DFT results

K2SnO3 (potassium tin oxide) (Pnma, orthorhombic) | MACE-MPA-0 (machine-learned potential) | volume per atom: 19 Å^3/atom; vs observed: volume 17.66 Å³/atom (diffraction)
CoCu (P-6m2) | PBEsol | formation energy from the elements: 0.2 eV/atom
ordered W0.375Mo0.625N (P-6m2, hexagonal), +1.5% uniaxial strain along [0001], other dimensions held | r2SCAN | calculated bandgap: 0.0 eV
HfZrN2I2, 2D form | r2SCAN (remark: doubtful) | conduction band minimum below the vacuum level: 4.1 eV
hcp Co, at 5 GPa | MEAM (force field) | minimum optical phonon frequency ω_min at the Γ point (imaginary modes negative): 161.2 1/cm
ScZnInO4 (scandium zinc indium oxide) (R3m, rhombohedral), +1.5% shear strain between [0001] and [1-100] | LDA | reciprocal of the direction-averaged inverse hole effective mass: 1.846 mₑ | strain energy: 0.462 meV atom⁻¹ | shear stress component: 0.802 GPa
CsLaZr2O6 (cesium lanthanum zirconium oxide) (Amm2, orthorhombic), -1% uniaxial strain along [010] | SevenNet-l3i5 (machine-learned potential) | strain energy: 0.932 meV atom⁻¹ | longitudinal stress in uniaxial tension (+) or compression (−): -1.956 GPa
NaCdSb (sodium cadmium antimonide) (Pnma, orthorhombic), +0.8% biaxial strain in the (001) plane | PBEsol | volume per atom: 27 Å^3/atom
SnTiS2Se2 (P3m1) | LDA (remark: doubtful: the gap is so narrow that the bands may be crossed or inverted) | calculated smallest direct gap: 0.250 eV
CaZrPt4 intermetallic (F-43m, cubic), on the lattice of BaZrPt4 | rSCAN | density of electronic states g(E) within roughly 0.2 eV on either side of the Fermi level: 0.513 states/eV per atom
Ta2NbN3 (tantalum niobium nitride) (Cm, monoclinic), +1% biaxial strain in the (001) plane | PBE | strain energy: 4.718 meV atom⁻¹ | mean in-plane normal stress in the tension-positive convention: 6.685 GPa
NbVN2 (niobium vanadium nitride) (Pmm2, orthorhombic) | PET-OMat-S (machine-learned potential) | volume per atom: 10 Å^3/atom
Mo2NbCN2 (Pm), on the lattice of Ta2NbCN2 | LAK | calculated bandgap: 0.0 eV
CaLaPd4Ge4 (C2/m), +1.5% uniaxial strain along [010] | PBEsol | volume per atom: 19 Å^3/atom
SrCaTiSnO6 (Pmmm, orthorhombic), at 2.5 GPa | PBE | calculated smallest direct gap: 3.101 eV
ordered In0.8Al0.2P (R3m, rhombohedral), -1% biaxial strain in the (0001) plane | PBE | strain energy: 2.341 meV atom⁻¹ | mean in-plane normal stress in the tension-positive convention: -1.415 GPa